DFT results

Within PBE+D3(BJ), Be2BiBr [P3m1, No. 156] (constrained to the Be2BiI lattice) is found to have a density of states within about 0.2 eV of the Fermi level of 0.142 states/eV per atom.
Ba3HfTi2O9 [Cm, No. 8] (under biaxial strain of -1.5% in the (001) plane) was studied in DFT-PBE, where its computed smallest direct gap equals 2.277 eV.
ordered Ge0.125Si0.875 [P-4m2, No. 115] (under biaxial strain of -3% in the (001) plane) was studied in DFT-r2SCAN (remark: without LO-TO splitting), where its highest zone-center phonon frequency equals 533 cm-1.
Within PW91, CsPbI3 (cesium lead triiodide) [Pm-3m, No. 221] (constrained to the CsPbBr3 lattice) is found to have a hole mass (harmonic mean over directions) of 0.068 m_e.
MgTi2O4 [Fd-3m] was studied in DFT-PBE (remark: doubtful), where its net magnetic moment equals 0.1 μB/atom.
Experimentally, unstrained Ga2O3 (β, C2/m) has a static permittivity of 10.2 (297 K, at 5 to 500 kHz). Ga2O3 (gallium(III) oxide) [R3m, No. 160] (constrained to the Al2O3 lattice) was studied in DFT-PBEsol, where its static dielectric constant equals 21.
Cd4Ca4As3PCl4 [P-6m2, No. 187] (+1% biaxial strain in (0001), no Poisson relaxation) was studied in PET-OMAD-S (machine-learned potential), where its energy relative to the unstrained cell equals 2.184 meV/atom and its mean in-plane stress, positive in tension equals 1.211 GPa.
YLuAl2O6 [P-3m1, No. 164] was studied in DFT-r2SCAN, where its computed band gap equals 4.3 eV.
Experiment gives unstrained SnSe2 (CdI2 type (C6), P-3m1) a smallest direct gap of 1.62 eV (direct transition, optical absorption). Within HSE06+D3(BJ), CdI2-type tin diselenide (under biaxial strain of +1% in the (0001) plane) is found to have a computed smallest direct gap of 1.288 eV.
Within DFT-PBEsol, TaW [Cmmm] (+3% uniaxial strain along [100], other dimensions held) is found to have a computed band gap of 0.0 eV.
CuO2 (copper peroxide) [Fd-3m, No. 227] (under an applied pressure of 4 GPa) was studied in PBE+U, where its density of states within about 0.4 eV of the Fermi level equals 0.727 states/eV per atom, its spin polarisation near the Fermi level equals 79.99 % and its largest spin moment on one atom equals 0.482 μB.
In experiments on NiO (R-3m), the band gap is 4.0 eV (powder, O K-edge x-ray emission and absorption). NiO (nickel(II) oxide) [R-3m, No. 166] was studied in AM05, where its computed band gap equals 0.5 eV.
ordered Sn1.5Ge1.5N4 [R3, No. 146] was studied in rev-vdW-DF2, where its computed smallest direct gap equals 0.568 eV.
Within DFT-PBEsol, NiCoB2 [Pmn21] is found to have a formation energy of -0.4 eV/atom.
BaNi2P2 [I4/mmm, No. 139] (under biaxial strain of -2% in the (001) plane) was studied in PET-OMat-S (machine-learned potential), where its volume equals 18 Å³/atom.
When C (Fd-3m) is measured, the smallest direct gap is 7.3 eV (diamond). Within DFT-PBEsol, C [Fd-3m] is found to have a computed smallest direct gap of 5.572 eV.
Within SevenNet-0 (machine-learned potential), CaZnNI [R3m, No. 160] (remark: without LO-TO splitting) is found to have a highest zone-center phonon frequency of 327 cm-1.
AgCuAl [Imm2, No. 44] (uniaxial [001] strain of +3%, laterally clamped) was studied in DFT-PBE, where its density of states within about 0.2 eV of the Fermi level equals 0.246 states/eV per atom, its mean Fermi velocity equals 10.89 10⁵ m/s, its energy relative to the unstrained cell equals 4.905 meV/atom and its uniaxial stress, positive in tension equals 3.536 GPa.
Within PBE+D3(BJ), ordered AlSe0.5S0.5 [R3m, No. 160] is found to have a mean electron effective mass of 0.46 m_e.
GeSSe [P3m1] (-1.6% biaxial strain in the (0001) plane) was studied in SevenNet-l3i5+D3(BJ) (machine-learned potential) (remark: without LO-TO splitting), where its highest zone-center phonon frequency equals 332 cm-1.
Within revTPSS, Si3GeN4SeO [P1, No. 1] (under biaxial strain of -1.5% in the (100) plane) is found to have a computed smallest direct gap of 3.973 eV.
When BeF2 (P3121) is measured, a = 4.739, c = 5.179 Å (trigonal, α-quartz type). α-quartz beryllium fluoride [P3121, No. 152] was studied in DFT-PBEsol (remark: doubtful), where its lattice constant a equals 4.778 Å.
Within PBE0, AgSbCl4 [C2/m, No. 12] (under biaxial strain of +3% in the (100) plane) is found to have a computed band gap of 3.4 eV.
NiCu3 [R-3m, No. 166] (under biaxial strain of +1% in the (0001) plane) was studied in DFT (LDA), where its density of states within about 0.2 eV of the Fermi level equals 0.492 states/eV per atom, its mean Fermi velocity equals 5.624 10⁵ m/s, its energy relative to the unstrained cell equals 2.563 meV/atom and its mean in-plane stress, positive in tension equals 3.720 GPa.